DFT results

Within r2SCAN, a Pb₃Sn₂SeTe₄(001) slab [I4/mmm] (15.8 Å thick) is found to have a calculated band gap of 0.54 eV. A cadmium atom occupying an aluminum lattice site in MnAl₁₂ [Im-3] (substituted fraction x = 1/24) was studied in LDA, where its density of states within about 0.4 eV of the Fermi level equals 0.322 states/eV per atom. Cd substituting for In in TlSe-type InGaTe2 [I4/mcm] (1 in 8) was studied in r2SCAN+SOC (remark: doubtful: it includes the strain energy of another functional's geometry), where its substitution energy equals 0.64 eV. Nb substituting for W in Fr2WF6 [Fm-3m] (1 in 4) was studied in M11-L, where its density of states within about 0.4 eV of the Fermi level equals 0.929 states/eV per atom. ordered BaSbAs₁.₅P₀.₅ [P1] was studied in PBEsol, where its density of states within about 0.4 eV of the Fermi level equals 0.178 states/eV per atom and its energy of mixing from BaSbAs2 and BaSbP2 in the C2/m structure equals 6.376 meV/atom. a CrPdAs(001) slab [Pnma] (3.8 Å thick) was studied in PBEsol+SOC, where its work function equals 4.34 eV. The (100) surface of MgCd2Hg2Se5 [I-4m2] (6.5 Å film) was studied in WC, where its ionization energy equals 5.51 eV. a Ca₃Ga₄Al₂(010) slab [C2/m] (6.6 Å thick) was studied in HSEsol (remark: doubtful: it includes the strain energy of another functional's geometry), where its surface energy equals 1.10 J/m². Ba₂Pt₂Al [R-3m] was studied in r2SCAN, where its volume equals 33.3 Å³ per atom. The (010) surface of La2PtSi2 [C2/m] (6.4 Å film) was studied in HSE03, where its calculated band gap equals 0.00 eV. Within HSE06, a NbMnRuIr(110) slab [F-43m] (8.7 Å thick) is found to have a calculated band gap of 0.00 eV. Within HSE06, CdAlSbS [R3m] is found to have an electron effective mass of 0.17 electron masses. K₃TaSeTe₃ [R3m] was studied in r2SCAN, where its lattice constant a equals 12.21 Å and its lattice constant c equals 7.080 Å. Within PBEsol, a (001) film of Pd2Au5Ag2 (about 8 Å thick (on the ordered crystal's own axes), with Hg for the outermost Au) is found to have a density of states within about 0.2 eV of the Fermi level of 0.311 states/eV per atom. The (11-20) surface of MnFePdNi [P3m1] (7.7 Å film) was studied in PBEsol (remark: doubtful), where its work function equals 4.44 eV. The (10-11) surface of Rh3Sn4 [R-3m] (10.5 Å film) was studied in r2SCAN, where its mean distance to the nearest neighbour equals 2.641 Å, its distance between the film's outermost nuclei equals 8.913 Å and its shortest distance between two atoms equals 2.600 Å. A bismuth atom occupying a magnesium lattice site in Li₂MgBr₄ [Cmmm] (substituted fraction x = 1/8) was studied in PBEsol (remark: doubtful: differences from other cells or methods may come from unequal k-meshes, smearings or other settings), where its largest spin moment on one atom equals 0.391 μB. The (11-20) surface of SrAs [P-6m2] (12.0 Å film) was studied in HSE06 (remark: doubtful: this k-mesh is coarse for a metal), where its ionization energy equals 2.80 eV. Within r2SCAN, InGaAlAs₃ [C2] is found to have a lattice constant a of 5.806 Å, a lattice constant b of 17.42 Å and a lattice constant c of 5.829 Å. In experiments on undoped Lu2SiO5 (C2/c), the optical gap is 6.6 eV (8 K). A germanium atom occupying a silicon lattice site in X1-Lu₂SiO₅ (substituted fraction x = 1/4) was studied in WC, where its calculated widest gap near the Fermi level equals 4.070 eV and its calculated gap between filled and empty levels equals 4.070 eV. Within PBEsol, a rhodium atom occupying a cobalt lattice site (11-fold site) in CaCo₆As₄ [P-6m2] (substituted fraction x = 1/18) is found to have a density of states within about 0.4 eV of the Fermi level of 0.686 states/eV per atom. A neutral vacancy on the chromium sublattice in MgMnCr₄Se₈ [F-43m] (28-atom host supercell) was studied in LDA, where its net spin moment of the cell equals 28 μB and its largest spin moment on one atom equals 4.458 μB. A silicon atom occupying a nitrogen lattice site in Ga₄NAs₃ [Pm] (substituted fraction x = 1/4) was studied in HSE06, where its calculated gap between filled and empty levels equals 0.000 eV. a Hf₃Ti₂In(010) slab [Cmmm] (13.2 Å thick) was studied in PBEsol, where its work function equals 4.11 eV.